First-principles data

crystal & space group & case & functional & remark & result & experimental value \\
\hline
Co4GeSi3 & R3 & -0.75% biaxial strain in the (0001) plane & GFN1-xTB (tight binding) & - & strain-induced change in total energy 1.043 meV/atom; average in-plane normal stress (+ tensile, − compressive) -1.978 GPa & - \\
Mn$_{2}$Fe$_{3}$Ni$_{7}$ & Fmmm & +1% biaxial strain in the (001) plane, other dimensions held & DFT (LDA) & - & average DOS within approximately ±0.4 eV of the Fermi level 1.245 states/eV per atom; near-E$_{F}$ spin polarization -2.63 %; largest on-site spin moment 2.547 Bohr magnetons & - \\
Ti$_{2}$ZnSn & Pmmm & - & PET-OMat-S (machine-learned potential) & - & volume per atom 17.5 Å3/atom & - \\
Mg$_{2}$MnSe$_{3}$ & C2/m & - & DFT (LDA) & - & hole effective mass m$_{h}$* harmonically averaged over directions 0.473 m₀; largest on-site spin moment 4.576 Bohr magnetons & - \\
SnGe7 & Pmm2 & - & DFT (LDA) & - & average DOS within approximately ±0.2 eV of the Fermi level 0.018 states/eV per atom & - \\
Sr$_{2}$GaMnO$_{5}$F & Pmmm & +4.5% shear strain between [100] and [001] & hybrid DFT (HSE06) & not the ground state & largest on-site spin moment 2.531 Bohr magnetons & - \\
ordered In$_{0.4}$Ga$_{0.6}$P$_{0.4}$As$_{0.6}$ & Cm & +0.5% biaxial strain in the (010) plane & DFT-PBEsol & - & cell length a 13.50 Å; b 4.045 Å; c-axis lattice parameter 10.00 Å; calculated density 5.061 g/cm³; mean nearest-neighbour (NN) spacing 2.440 Å; minimum distance from In to its nearest neighbors 2.537 Å & - \\
ordered GaTe$_{0.5}$Se$_{0.5}$ & R3m & - & optB88-vdW & - & theoretical lowest direct bandgap 0.319 eV & GaTe0.5Se0.5 (alloy, monoclinic, C2/m): band gap 1.8 eV (nanostructure, photoluminescence) \\
IrPtNi$_{2}$Si$_{4}$ & Pm & +2.4% biaxial strain in the (100) plane, other dimensions held & DFT-PBEsol & - & average DOS within approximately ±0.2 eV of the Fermi level 0.329 states/eV per atom; strain-induced change in total energy 20.06 meV/atom; average in-plane normal stress (+ tensile, − compressive) 9.466 GPa & - \\
Ag2Cu3PdSn2 & Pm & - & DFT (LDA) & - & volume per atom 15.1 Å3/atom & - \\
ordered Mg$_{0.5}$Zn$_{0.5}$O & P3m1 & P3m1 order with 33% unlike pairs & DFT-PBEsol & - & volume per atom 11.9 Å3/atom & - \\
TaWN$_{2}$ & Cm & +1.6% biaxial strain in the (001) plane, other dimensions held & DFT-PBEsol & - & average DOS within approximately ±0.4 eV of the Fermi level 0.427 states/eV per atom; strain-induced change in total energy 11.20 meV/atom; average in-plane normal stress (+ tensile, − compressive) 9.765 GPa & - \\